Computed values

[DFT-HSE06] lead titanium oxide [No. 36]: ΔEf = -2.3 eV atom⁻¹; vs experiment: PbTiO3 (tetragonal, P4mm): formation enthalpy -1145.2 kJ/mol (298 K)
[DFT-r2SCAN] LaBiMgSiO₆ [No. 146]: ΔEf = -2.8 eV atom⁻¹
[DFT-r2SCAN] Re₅Al₃ [No. 129]: ΔEf = -0.3 eV atom⁻¹
[DFT-r2SCAN] LiPtAl₂ [No. 225]: ΔEf = -0.9 eV atom⁻¹
[DFT-r2SCAN] HfTa2C2 [Immm]: ΔEf = -0.8 eV atom⁻¹
[r2SCAN+rVV10] barium bromate [No. 205]: ΔEf = -0.7 eV atom⁻¹; vs experiment: Ba(BrO3)2 (C2/c): formation enthalpy -752.7 kJ/mol (compiled standard thermochemical table)
[r2SCAN+rVV10] Na2Ca2N [P-3m1]: ΔEf = -0.6 eV atom⁻¹
[r2SCAN+rVV10] chalcopyrite AIS: ΔEf = -0.6 eV atom⁻¹